As measured, NiGa (Pm-3m) has a formation enthalpy of -89.7 kJ/mol (give or take 0.02, by high-temperature direct synthesis calorimetry). B2 NiGa (Pm-3m) was studied in LDA, where its formation energy per atom equals -0.43 eV/atom.
Measurements on BaO (Fm-3m) find a formation enthalpy of -133.4 kcal/mol, or -2.892 eV/atom (rock-salt, 298 K). Within r2SCAN0, rock-salt barium monoxide is found to have a formation energy per atom of -2.75 eV/atom.
Within r2SCAN, Ag16 Bi1 F56 Ga7 Mg8 (C2/m, #12) is found to have a formation energy per atom of -2.53 eV/atom.
K2 S7 Sb4 (C2/c, #15) was studied in r2SCAN, where its formation energy per atom equals -0.66 eV/atom.
Within r2SCAN, Pb4ZrTi3O12 (PZT 25/75) (I4mm, #107) is found to have a formation energy per atom of -2.58 eV/atom.
Within r2SCAN, perovskite ScVO3 is found to have a formation energy per atom of -3.23 eV/atom.
lithiotantite (LiTa3O8) was studied in r2SCAN, where its formation energy per atom equals -3.04 eV/atom.
Ag1 Ge3 Te4 (Pm, #6) was studied in r2SCAN, where its formation energy per atom equals -0.03 eV/atom.
ordered HgTe0.75S0.25 (P-4m2, #115) was studied in r2SCAN+rVV10, where its formation energy per atom equals -0.15 eV/atom.
Cd1 Cu2 S2 Se2 Sn1 (C2, #5) was studied in r2SCAN+rVV10, where its formation energy per atom equals -0.48 eV/atom.
Within r2SCAN, K2Ti2O5 (potassium dititanate) (C2/m, #12) is found to have a formation energy per atom of -2.91 eV/atom.
Within r2SCAN, Ho3Cu3Sb4 (I-43d) is found to have a formation energy per atom of -0.82 eV/atom.
Within r2SCAN+rVV10, In2TeS2 (Cc) is found to have a formation energy per atom of -0.59 eV/atom.
Experiment gives CdI2 (P-3m1) a formation enthalpy of -200.7 kJ/mol (α (C6), 298 K). Within r2SCAN+rVV10, 2H-CdI2 (P-3m1) is found to have a formation energy per atom of -0.70 eV/atom.
Sb2TeS5 (P21/m) was studied in r2SCAN+rVV10, where its formation energy per atom equals -0.15 eV/atom.
Cr1 Ge1 O5 Y1 (Pbam, #55) was studied in HSE06, where its formation energy per atom equals -2.61 eV/atom.
CeCo3Ga2 (P-62m) was studied in r2SCAN, where its formation energy per atom equals -0.30 eV/atom.
Hf1 V1 W1 (Imma, #74) was studied in r2SCAN, where its formation energy per atom equals -0.10 eV/atom.
Measurements on TeO2 (Pbca) find a formation enthalpy of -77.1 kcal/mol (tellurite). β-tellurium(IV) oxide was studied in HSE06+D3, where its formation energy per atom equals -0.99 eV/atom.
GaSbO4 (gallium antimonate) (Cmmm, #65) was studied in r2SCAN, where its formation energy per atom equals -1.79 eV/atom.
As1 S1 Si1 (P-1, #2) was studied in optB86b-vdW, where its formation energy per atom equals -0.31 eV/atom.
Within HSEsol, Cu12 Nb3 Sb1 Te16 (I-43m, #217) is found to have a formation energy per atom of -0.29 eV/atom.
Within r2SCAN, Cu2 In1 Sc2 (P4/mbm, #127) is found to have a formation energy per atom of -0.42 eV/atom.
Within r2SCAN, In2 P4 Sn1 Zn1 (I-42m, #121) is found to have a formation energy per atom of -0.32 eV/atom.
Within r2SCAN, Ga35 Mg1 N36 (P3m1, #156) (spin polarization neglected) is found to have a formation energy per atom of -0.64 eV/atom.
When CoP3 (Im-3) is measured, the formation enthalpy is -65 kcal/mol (298 K). skutterudite cobalt triphosphide was studied in r2SCANh, where its formation energy per atom equals -0.48 eV/atom.
Within r2SCAN, C1 Mo1 Ta1 (C2/m, #12) is found to have a formation energy per atom of -0.41 eV/atom.
CaGeN2 (I-42d) was studied in r2SCAN+rVV10, where its formation energy per atom equals -0.86 eV/atom.
Within r2SCANh, Mg7CdGe8As12P4 (P1) is found to have a formation energy per atom of -0.35 eV/atom.
Within r2SCAN, Y4NS3 (I4/mmm) is found to have a formation energy per atom of -2.09 eV/atom.
Ac2 I2 Sn1 (R-3m, #166) was studied in r2SCAN+rVV10, where its formation energy per atom equals -1.41 eV/atom.
Within r2SCAN, Ge4 Mn4 Zr3 (Immm, #71) is found to have a formation energy per atom of -0.57 eV/atom.